Simulation summary

1. Ta4GaSi (I422): WC volume 16 Å³/atom
2. Ag2PtCuAl2 (C2), on the lattice of Ir2PtCuAl2: DFT (PBEsol) electron-phonon coupling constant λ 0.254, electrons' mean free path at 300 K 15.79 nm
3. La6Zn4AlSi (I4/mmm): SevenNet-l3i5 (machine-learned potential) shear modulus (Hill average) 16.96 GPa, Young's modulus (Hill average) 45.72 GPa, elastic constant C11 83.54 GPa, elastic constant C12 20.25 GPa, elastic constant C13 45.93 GPa, elastic constant C33 59.95 GPa
4. Zr5Zn (P4/mmm): MACE-MPA-0 (machine-learned potential) lowest optical phonon at the zone centre (negative if imaginary) 66.79 cm⁻¹
5. YZn2AlSi (Imm2): PET-OMat-S (machine-learned potential) volume 18 Å³/atom
6. ordered In0.25Ga0.25Al0.5N (I-4), (001) in-plane biaxial strain of +1.5%: MS0 volume 12 Å³/atom
7. rock-salt ZrN (Fm-3m), +3% biaxial strain in the (111) plane: HSE06 hybrid DFT density of states within about 0.2 eV of the Fermi level 0.276 states/eV per atom, mean Fermi velocity 11.85 10⁵ m/s
8. Ti4NbWAl6 (C2/m): PET-OMat-S (machine-learned potential) shear modulus (Hill average) 46.25 GPa, Young's modulus (Hill average) 123.7 GPa, Poisson's ratio (Hill average) 0.337, longitudinal speed of sound in a polycrystal 5.897 km/s, transverse speed of sound in a polycrystal 2.925 km/s, elastic Debye temperature 386.8 K
9. ordered MgSe0.75Te0.25 (Cm), -1% uniaxial strain parallel to [010]: r2SCAN meta-GGA (remark: without LO-TO splitting) highest zone-center phonon 311 cm-1
10. BiAlF6 (R-3), P = 4 GPa: DD-r2SCANH+SOC calculated smallest direct gap 8.438 eV
11. TiCu4 (I4/m): r2SCAN meta-GGA lattice constant a 5.803 Å, lattice constant c 3.658 Å, density 8.145 g/cm³, mean distance to the nearest neighbour 2.575 Å [experiment: a = 5.84, c = 3.62 Å (α, D1a, MoNi4 type)]
12. ordered PbGe0.5Sn0.5 (P3m1): DFT (PBEsol) (remark: without LO-TO splitting) highest zone-center phonon 174 cm-1
13. Mn2N (P63/mmc): MACE-MPA-0 (machine-learned potential) (remark: without LO-TO splitting) highest zone-center phonon 392 cm-1
14. HfNbZn6 (P4/mmm): r2SCAN meta-GGA lattice constant a 3.948 Å, lattice constant c 7.904 Å, density 8.945 g/cm³, mean distance to the nearest neighbour 2.766 Å
15. AlTe (Fm-3m), +0.75% uniaxial strain along [001]: PET-OMAD-S (machine-learned potential) (remark: without LO-TO splitting) highest zone-center phonon 166 cm-1
16. wurtzite cadmium selenide, (10-10) in-plane biaxial strain of -2%: HSE06 hybrid DFT lowest optical phonon at the zone centre (negative if imaginary) 34.04 cm⁻¹
17. ordered YCoSi0.25Ge0.75 (I4mm): PET-OMat-S (machine-learned potential) bulk modulus 87 GPa
18. AgAuSn8 (C222), +2% biaxial strain in the (100) plane, other dimensions held: r2SCAN+SOC calculated band gap 0.0 eV
19. Cs2SF4Cl2 (I4/m), at the lattice parameters of Cs2SeF4Cl2: r2SCAN meta-GGA mean distance to the nearest neighbour 2.229 Å, mean distance from the S site to its 4 nearest neighbours 1.825 Å
20. Cs2VMnF6 (Fm-3m), at the lattice parameters of Rb2VMnF6: LAK largest spin moment on one atom 4.598 μB
21. V5Mo3 (Pmm2): DFT (PBEsol) density of states within about 0.2 eV of the Fermi level 1.010 states/eV per atom, shear modulus (Hill average) 65.54 GPa, Young's modulus (Hill average) 179.4 GPa, Poisson's ratio (Hill average) 0.368, longitudinal speed of sound in a polycrystal 6.199 km/s, transverse speed of sound in a polycrystal 2.830 km/s
22. BaLaZn2Ga2 (P-3m1): HSE06 hybrid DFT formation energy -0.5 eV/atom
23. Co3NiMn4 (Im-3m): HSE06 hybrid DFT volume 13 Å³/atom
24. Ca2GeAl (Cmcm): r2SCAN+D3(BJ)-ATM calculated band gap 0.0 eV
25. Sr2RuH6 (Fm-3m), +3% biaxial strain in the (001) plane, other dimensions held: r2SCAN+D3(BJ)-ATM static dielectric constant 11
26. Cd2HgSe2Te (P3m1): r2SCAN meta-GGA lowest optical phonon at the zone centre (negative if imaginary) 20.93 cm⁻¹, mean lattice thermal conductivity at 300 K 1.378 W/(m K), lattice thermal conductivity across the c axis at 300 K 1.486 W/(m K), lattice thermal conductivity along the c axis at 300 K 1.164 W/(m K), mean lattice thermal conductivity at 300 K with a single isotope of each element 1.386 W/(m K)
27. hexagonal gallium telluride (P63/mmc), -2.4% uniaxial strain parallel to [1-100]: r2SCAN+D3(BJ) calculated band gap 0.5 eV [experiment: GaTe (P63/mmc): smallest direct gap 1.45 eV (film, optical transmission)]
28. CoSi2 (cobalt disilicide) (I4/mcm), P = 3 GPa: r2SCAN meta-GGA volume 12 Å³/atom [experiment: CoSi2 (Fm-3m) at ambient pressure: volume 12.87 Å³/atom (diffraction)]
29. SnSe2 (tin diselenide) (P21): DFT-LDA calculated smallest direct gap 0.792 eV [experiment: SnSe2 (CdI2 type (C6), P-3m1): smallest direct gap 1.62 eV (direct transition, optical absorption)]
30. Cs2SeI4 (I4/mmm), +2.4% biaxial strain parallel to (001), zero out-of-plane strain: optB88-vdW lowest optical phonon at the zone centre (negative if imaginary) 13.91 cm⁻¹
31. CrV2ScN (P4/mmm): DFT (PBEsol) volume 12 Å³/atom
32. Au3BiTe4 (C2/m): HSE06 hybrid DFT density of states within about 0.2 eV of the Fermi level 0.208 states/eV per atom